| formula | space group | system | functional | remark | ω_max(Γ) [cm⁻¹] | lab value |
|---|---|---|---|---|---|---|
| TiGe₂O₆ | C2 | lattice fixed to that of TiSi₂O₆ | DFT (PBEsol) | without LO-TO splitting | 938 | - |
| rock-salt RbCl | Fm-3m | - | SCAN | without LO-TO splitting | 135 | RbCl (Fm-3m): highest zone-centre phonon 118 cm⁻¹ (film, far-infrared transmission) |
| YPtSb | F-43m | +2% biaxial strain in the (001) plane, other dimensions held | r2SCAN+SOC | without LO-TO splitting | 176 | - |
| Li₂Sn | Fm-3m | - | vdW-DF-C09 | without LO-TO splitting | 305 | - |
| rock-salt TiC | Fm-3m | - | SevenNet-l3i5 (machine-learned potential) | without LO-TO splitting | 553 | - |
| WNb₂SnS₈ | C2/m | - | PET-OMAD-S (machine-learned potential) | without LO-TO splitting | 368 | - |
| NaYAsBr | P4/mmm | - | DFT (PBEsol) | without LO-TO splitting | 187 | - |
| CaSrAl₇Ge | P4mm | - | PET-OMat-S (machine-learned potential) | without LO-TO splitting | 382 | - |